Calculated properties

LAK gives TlMoOF₂ [P4/mmm] (remark: doubtful) a maximum local spin moment of 1.632 μB. DFT-PBEsol gives SnCo₇ [Fm3̄m] a maximum local spin moment of 1.680 μB, an isotropic Poisson ratio (VRH) of 0.322, a polycrystalline longitudinal sound velocity of 5.725 km s⁻¹, a transverse acoustic velocity v_T in polycrystalline form of 2.933 km s⁻¹ and an elastic Debye temperature θ_D of 434.1 K. DFT-PBEsol predicts that CuFeSr₂O₄ [C2/m] (at a pressure of 1.5 GPa) has a maximum local spin moment of 2.360 μB. DFT-HSE06 predicts that RuCs₂Cl₅Br [I4mm] (uniaxially strained by +1.5% along [100], zero transverse strain) has a maximum local spin moment of 1.658 μB. PBEsol+U gives SnNiNa₂O₄ [P2/m] (spin-parallel state) a maximum local spin moment of 1.679 μB. DFT-r2SCAN gives SnMnNa₂S₄ [I4̄] a maximum local spin moment of 4.345 μB and a median photon energy hν for optical transitions of 6.296 eV. DFT-HSE06 predicts that U₂KTe₆ [Immm] has a maximum local spin moment of 2.024 μB. DFT-HSE06 gives Cu₂UP₂ [P3̄m1] (+2.25% (101̄0) biaxial strain, out-of-plane dimension fixed) a maximum local spin moment of 1.878 μB. Experimentally, unstrained Cu2UP2 (P-3m1) has an ordered moment of 2 μB (for U). TPSS predicts that O [P4₂/mnm] (at a pressure of 4 GPa) has a maximum local spin moment of 0.804 μB. B1WC gives MnCs₂F₆ [P3̄m1] a maximum local spin moment of 2.814 μB. TM predicts that Cu2FeSiS4 [Pmn21] (spins up-up-down-down) has a maximum local spin moment of 3.110 μB. When Cu2FeSiS4 (Pmn21) is measured, the ordered moment is 2.9 μB (for Fe, 2 K, neutron powder diffraction). HISS predicts that PtVHfS₆ [Cm] has a maximum local spin moment of 1.089 μB. DFT (LDA) gives CeMnFeGe2 [I-4m2] a maximum local spin moment of 2.036 μB. mBEEF gives Rb2CuCrCl6 [P-3m1] (spins up-up-down) (remark: doubtful: the run may have ended in a false, metastable or unconverged electronic or spin state) a maximum local spin moment of 2.980 μB and a ΔE relative to the FM-initialised state of 0.523 meV per Cr atom. DFT (LDA) gives NiRe2O8 [P-3] (spins 120° spiral) a maximum local spin moment of 1.540 μB and a ΔE with respect to the FM-start solution of 0.079 meV per Ni atom. DFT-PBEsol predicts that CrCoY₂O₆ [R3̄] has a maximum local spin moment of 2.278 μB.